Computed values

Task: estimate the DFT (r2SCAN) result for BaCo$_2$S$_2$ [I4/mmm, No. 139].
Answer: atomic volume 18.2 Å3/atom

Q: What does r2SCAN+rVV10 give for RbGaRh$_2$Se$_6$ [C2/m, No. 12]?
A: The atomic volume is 27.4 Å3/atom.

Task: estimate the DFT (r2SCAN) result for MgPdCuIn [F-43m, No. 216].
Answer: atomic volume 16.2 Å3/atom

Q: What does DFT (r2SCAN) give for A-type Tb$_2$O$_3$?
A: The atomic volume is 13.7 Å3/atom.
Experiment gives Tb2O3 (C2/m) a volume of 14.19 Å³/atom (diffraction).

Task: estimate the hybrid DFT (HSE06) result for TiSeS$_2$ [P2$_1$/m, No. 11].
Answer: atomic volume 21.2 Å3/atom

Task: estimate the r2SCAN+rVV10 result for CaNi$_2$GeAs [P4/nmm, No. 129].
Answer: atomic volume 16.1 Å3/atom

Task: estimate the DFT (r2SCAN) result for NbCuAl [Amm2].
Answer: atomic volume 14.5 Å3/atom

Q: What does r2SCAN+rVV10 give for CuBeS$_2$ [P3m1, No. 156]?
A: The atomic volume is 15.7 Å3/atom.